Compound, Symmetry, System, measured, Theory, Remark, Result
Be32Se31S, P-43m, -, -, DFT-HSE06, -, computed E_gap 3.5 eV
CuPN2, I-42d, -, -, "a calculation of effective masses (r²SCAN on HSE06's structure, without spin-orbit coupling)", -, splitting between the top two valence bands at the VBM 0.23 eV
PbGe3, P-4m2, -, -, r²SCAN+rVV10, -, computed E_gap 0.0 eV
Sc5Rh2In4, Pbam, -, -, DFT-r2SCAN, -, elastic shear modulus 48 GPa; elastic modulus (E) 122 GPa
Sr4Ti3O10, I4/mmm, interstitial Li, -, DFT-r2SCAN, -, V(host + one Li atom) − V(host) 8.4 Å3; change in the cell's net magnetic moment due to a single lithium interstitial 0.00 μB
SnCaSe2, R-3m, "neutral Se-site vacancy (V_Se), Se-rich growth conditions", -, r²SCAN+rVV10, -, formation energy E_f 3.3 eV
Ni12Y2P7, P-6, -, -, RPBE, −1.65 eV on another face, RPBE-calculated sulfur adsorption energy ΔE_S* -1.90 eV
Au6Sr2Si3, R-3c, -, -, DFT-r2SCAN, -, elastic shear modulus 29 GPa; elastic modulus (E) 78 GPa
purple plague (Al2Au), Fm-3m, -, volume 18.00 Å³/atom (diffraction), DFT-r2SCAN, -, average volume per atom 18 Å³ per atom
CuHgTe2, I-42d, -, -, r²SCAN+rVV10, -, formation energy per atom -0.1 eV per atom
BaSi3O4(11-22) slab, P-62c, -, -, DFT-r2SCAN, perhaps lowered by a distortion, E_surf 0.1 J/m²
Bi4Dy5Te, I4/m, -, -, DFT-r2SCAN, 4f moments left out, net magnetic moment μ 0.0 Bohr magnetons per atom
BeZn3Se4, P-43m, Si on the Se site (Si_Se), -, "r²SCAN, against HSE06's band edges", -, donor transition level below the conduction band minimum 2.43 eV
SnSeS, P21/c, -, -, r²SCAN+rVV10, -, minimum eigenvalue of the hole effective-mass tensor 0.41 mₑ; maximum eigenvalue of the hole effective-mass tensor 5.58 mₑ; energy separation between the VBM and the opposite-spin valence band edge 0.00 eV; splitting between the top two valence bands at the VBM 0.19 eV
VPt, P4/mmm, -, -, DFT-r2SCAN, -, net magnetic moment μ 0.0 Bohr magnetons per atom
HfTaRu2, Fm-3m, -, -, DFT-r2SCAN, -, ρ 14.37 g/cm3; energy of cohesion 7.32 eV per atom; density of states at the Fermi energy 0.762 per eV per atom